DFT results

OsSi (Pm3̄m) was studied in r²SCAN (remark: metallic, and in good metals electrons carry most of the heat), where its bulk over shear modulus equals 2.17, its longitudinal sound speed equals 6.00 km/s, its transverse sound speed equals 3.20 km/s, its mean sound speed equals 3.58 km/s, its Debye temperature equals 457 K and its minimum lattice thermal conductivity equals 1.3 W/(m K).

Mg₃PdSn (Pmma) was studied in r²SCAN (remark: metallic, and in good metals electrons carry most of the heat), where its bulk over shear modulus equals 2.38, its longitudinal sound speed equals 4.34 km/s, its transverse sound speed equals 2.25 km/s, its mean sound speed equals 2.52 km/s, its Debye temperature equals 274 K and its minimum lattice thermal conductivity equals 0.65 W/(m K).

Within r2SCAN+rVV10, MnSn₂Te₄ (C2/m) is found to have a bulk over shear modulus of 2.77, a longitudinal sound speed of 3.02 km/s, a transverse sound speed of 1.49 km/s, a mean sound speed of 1.67 km/s, a Debye temperature of 160 K and a minimum lattice thermal conductivity of 0.35 W/(m K).

CaAl2Si2-type BaMg₂As₂ was studied in r2SCAN+rVV10, where its bulk over shear modulus equals 1.36, its longitudinal sound speed equals 4.91 km/s, its transverse sound speed equals 2.99 km/s, its mean sound speed equals 3.31 km/s, its Debye temperature equals 329 K and its minimum lattice thermal conductivity equals 0.68 W/(m K).

monoclinic SiP2O7 (P21/c) was studied in r²SCAN, where its bulk over shear modulus equals 0.88, its longitudinal sound speed equals 7.47 km/s, its transverse sound speed equals 5.02 km/s, its mean sound speed equals 5.48 km/s, its Debye temperature equals 736 K and its minimum lattice thermal conductivity equals 2.0 W/(m K).

IrPt₃Zn₄ (P4/mmm) was studied in r²SCAN (remark: metallic, and in good metals electrons carry most of the heat), where its bulk over shear modulus equals 3.03, its longitudinal sound speed equals 4.36 km/s, its transverse sound speed equals 2.09 km/s, its mean sound speed equals 2.35 km/s, its Debye temperature equals 289 K and its minimum lattice thermal conductivity equals 0.82 W/(m K).

Within r2SCAN+rVV10, La2SiP (Cmcm) (remark: metallic, and in good metals electrons carry most of the heat) is found to have a bulk over shear modulus of 1.78, a longitudinal sound speed of 4.96 km/s, a transverse sound speed of 2.81 km/s, a mean sound speed of 3.13 km/s, a Debye temperature of 310 K and a minimum lattice thermal conductivity of 0.65 W/(m K).

Within r²SCAN, BaSnO₃ (R3̄) is found to have a bulk over shear modulus of 2.60, a longitudinal sound speed of 5.01 km/s, a transverse sound speed of 2.53 km/s, a mean sound speed of 2.83 km/s, a Debye temperature of 333 K and a minimum lattice thermal conductivity of 0.88 W/(m K). Experiment gives BaSnO3 (Pm-3m) a longitudinal speed of sound of 6.373 km/s (polycrystal, 95% dense, ultrasonic pulse-echo), a transverse speed of sound of 3.814 km/s (polycrystal, 95% dense, ultrasonic pulse-echo) and a Debye temperature of 522 K (polycrystal, 95% dense, from elastic constants, ultrasonic pulse-echo sound speeds).

Within r²SCAN, La₂CoIr₃Si₄ (P4̄m2) (remark: metallic, and in good metals electrons carry most of the heat) is found to have a bulk over shear modulus of 1.55, a longitudinal sound speed of 5.18 km/s, a transverse sound speed of 3.05 km/s, a mean sound speed of 3.38 km/s, a Debye temperature of 389 K and a minimum lattice thermal conductivity of 0.94 W/(m K).

Within r²SCAN, V₄AlC₂ (Cmcm) (remark: metallic, and in good metals electrons carry most of the heat) is found to have a bulk over shear modulus of 1.76, a longitudinal sound speed of 8.35 km/s, a transverse sound speed of 4.75 km/s, a mean sound speed of 5.28 km/s, a Debye temperature of 701 K and a minimum lattice thermal conductivity of 2.0 W/(m K).

C₁₃H₁₆Br₂Zr (P1̄) was studied in r2SCAN+rVV10, where its bulk over shear modulus equals 1.94, its longitudinal sound speed equals 2.94 km/s, its transverse sound speed equals 1.63 km/s, its mean sound speed equals 1.81 km/s, its Debye temperature equals 245 K and its minimum lattice thermal conductivity equals 0.71 W/(m K).

Within r²SCAN, Sc₂Mg₂Ru (I4/mmm) (remark: metallic, and in good metals electrons carry most of the heat) is found to have a bulk over shear modulus of 1.70, a longitudinal sound speed of 5.48 km/s, a transverse sound speed of 3.15 km/s, a mean sound speed of 3.50 km/s, a Debye temperature of 379 K and a minimum lattice thermal conductivity of 0.87 W/(m K).

Within r²SCAN, V3Ir5 (Cmmm) (remark: metallic, and in good metals electrons carry most of the heat) is found to have a bulk over shear modulus of 1.75, a longitudinal sound speed of 5.72 km/s, a transverse sound speed of 3.25 km/s, a mean sound speed of 3.62 km/s, a Debye temperature of 449 K and a minimum lattice thermal conductivity of 1.2 W/(m K).

MgPt₇Ge₂ (I4/mmm) was studied in r²SCAN (remark: metallic, and in good metals electrons carry most of the heat), where its bulk over shear modulus equals 3.36, its longitudinal sound speed equals 4.20 km/s, its transverse sound speed equals 1.94 km/s, its mean sound speed equals 2.18 km/s, its Debye temperature equals 258 K and its minimum lattice thermal conductivity equals 0.71 W/(m K).

LaSc4In5 (P4/mmm) was studied in r²SCAN (remark: metallic, and in good metals electrons carry most of the heat), where its bulk over shear modulus equals 2.85, its longitudinal sound speed equals 3.96 km/s, its transverse sound speed equals 1.94 km/s, its mean sound speed equals 2.17 km/s, its Debye temperature equals 225 K and its minimum lattice thermal conductivity equals 0.52 W/(m K).

Within r²SCAN, LaRhPdAl2 (P4/nmm) (remark: metallic, and in good metals electrons carry most of the heat) is found to have a bulk over shear modulus of 3.06, a longitudinal sound speed of 4.79 km/s, a transverse sound speed of 2.29 km/s, a mean sound speed of 2.57 km/s, a Debye temperature of 286 K and a minimum lattice thermal conductivity of 0.73 W/(m K).

Within r²SCAN, Ni₆CuGa₅ (Cmmm) (remark: metallic, and in good metals electrons carry most of the heat) is found to have a bulk over shear modulus of 4.45, a longitudinal sound speed of 5.06 km/s, a transverse sound speed of 2.10 km/s, a mean sound speed of 2.38 km/s, a Debye temperature of 311 K and a minimum lattice thermal conductivity of 1.0 W/(m K).

TlTmS2 (R-3m) was studied in r2SCAN+rVV10, where its bulk over shear modulus equals 1.73, its longitudinal sound speed equals 3.67 km/s, its transverse sound speed equals 2.10 km/s, its mean sound speed equals 2.33 km/s, its Debye temperature equals 238 K and its minimum lattice thermal conductivity equals 0.51 W/(m K).

CrPS (P2₁3) was studied in r²SCAN, where its bulk over shear modulus equals 1.45, its longitudinal sound speed equals 7.27 km/s, its transverse sound speed equals 4.36 km/s, its mean sound speed equals 4.82 km/s, its Debye temperature equals 565 K and its minimum lattice thermal conductivity equals 1.4 W/(m K).

Within r²SCAN, Ti₈MnGe₂ (Immm) (remark: metallic, and in good metals electrons carry most of the heat) is found to have a bulk over shear modulus of 1.91, a longitudinal sound speed of 6.14 km/s, a transverse sound speed of 3.41 km/s, a mean sound speed of 3.80 km/s, a Debye temperature of 449 K and a minimum lattice thermal conductivity of 1.1 W/(m K).

Within r²SCAN, Y4RhGa3 (Pmm2) (remark: metallic, and in good metals electrons carry most of the heat) is found to have a bulk over shear modulus of 2.67, a longitudinal sound speed of 4.35 km/s, a transverse sound speed of 2.18 km/s, a mean sound speed of 2.44 km/s, a Debye temperature of 255 K and a minimum lattice thermal conductivity of 0.60 W/(m K).

K₂Co(H₂P₂O₇)₂·2H₂O (P1̄) was studied in r2SCAN+U, where its bulk over shear modulus equals 1.84, its longitudinal sound speed equals 4.21 km/s, its transverse sound speed equals 2.36 km/s, its mean sound speed equals 2.63 km/s, its Debye temperature equals 347 K and its minimum lattice thermal conductivity equals 0.98 W/(m K).

Ca₂Pd₂Au (Immm) was studied in r²SCAN (remark: metallic, and in good metals electrons carry most of the heat), where its bulk over shear modulus equals 3.05, its longitudinal sound speed equals 3.84 km/s, its transverse sound speed equals 1.83 km/s, its mean sound speed equals 2.06 km/s, its Debye temperature equals 221 K and its minimum lattice thermal conductivity equals 0.54 W/(m K).

Rb₅PtAs₂ (P6₃/mmc) was studied in r2SCAN+rVV10 (remark: metallic, and in good metals electrons carry most of the heat), where its bulk over shear modulus equals 3.08, its longitudinal sound speed equals 2.45 km/s, its transverse sound speed equals 1.17 km/s, its mean sound speed equals 1.31 km/s, its Debye temperature equals 118 K and its minimum lattice thermal conductivity equals 0.24 W/(m K).

Cs₃Bi₂Br₆Cl₃ (P3̄m1) was studied in r2SCAN+rVV10, where its bulk over shear modulus equals 1.94, its longitudinal sound speed equals 2.52 km/s, its transverse sound speed equals 1.39 km/s, its mean sound speed equals 1.55 km/s, its Debye temperature equals 140 K and its minimum lattice thermal conductivity equals 0.27 W/(m K).

Sc₈FeGa₂ (C2/m) was studied in r²SCAN (remark: metallic, and in good metals electrons carry most of the heat), where its bulk over shear modulus equals 2.03, its longitudinal sound speed equals 5.24 km/s, its transverse sound speed equals 2.86 km/s, its mean sound speed equals 3.19 km/s, its Debye temperature equals 346 K and its minimum lattice thermal conductivity equals 0.81 W/(m K).

Within r²SCAN, Y6RuIr5 (Immm) (remark: metallic, and in good metals electrons carry most of the heat) is found to have a bulk over shear modulus of 2.74, a longitudinal sound speed of 4.28 km/s, a transverse sound speed of 2.12 km/s, a mean sound speed of 2.38 km/s, a Debye temperature of 262 K and a minimum lattice thermal conductivity of 0.65 W/(m K).

CaPt₂Al₂ (I4/mmm) was studied in r²SCAN (remark: metallic, and in good metals electrons carry most of the heat), where its bulk over shear modulus equals 3.33, its longitudinal sound speed equals 4.25 km/s, its transverse sound speed equals 1.97 km/s, its mean sound speed equals 2.22 km/s, its Debye temperature equals 249 K and its minimum lattice thermal conductivity equals 0.65 W/(m K).

Within r²SCAN, quadruple perovskite SrCu₃Sn₄O₁₂ is found to have a bulk over shear modulus of 2.03, a longitudinal sound speed of 6.92 km/s, a transverse sound speed of 3.77 km/s, a mean sound speed of 4.21 km/s, a Debye temperature of 557 K and a minimum lattice thermal conductivity of 1.6 W/(m K).

Within r²SCAN, WMoSi₄ (C2/m) (remark: metallic, and in good metals electrons carry most of the heat) is found to have a bulk over shear modulus of 1.12, a longitudinal sound speed of 7.82 km/s, a transverse sound speed of 4.99 km/s, a mean sound speed of 5.49 km/s, a Debye temperature of 688 K and a minimum lattice thermal conductivity of 1.8 W/(m K).

TaN (I4₁md) was studied in r²SCAN, where its bulk over shear modulus equals 1.33, its longitudinal sound speed equals 6.92 km/s, its transverse sound speed equals 4.24 km/s, its mean sound speed equals 4.68 km/s, its Debye temperature equals 631 K and its minimum lattice thermal conductivity equals 1.8 W/(m K).

Within r²SCAN, Ti6TaZn5 (Immm) (remark: metallic, and in good metals electrons carry most of the heat) is found to have a bulk over shear modulus of 2.61, a longitudinal sound speed of 5.16 km/s, a transverse sound speed of 2.60 km/s, a mean sound speed of 2.91 km/s, a Debye temperature of 346 K and a minimum lattice thermal conductivity of 0.92 W/(m K).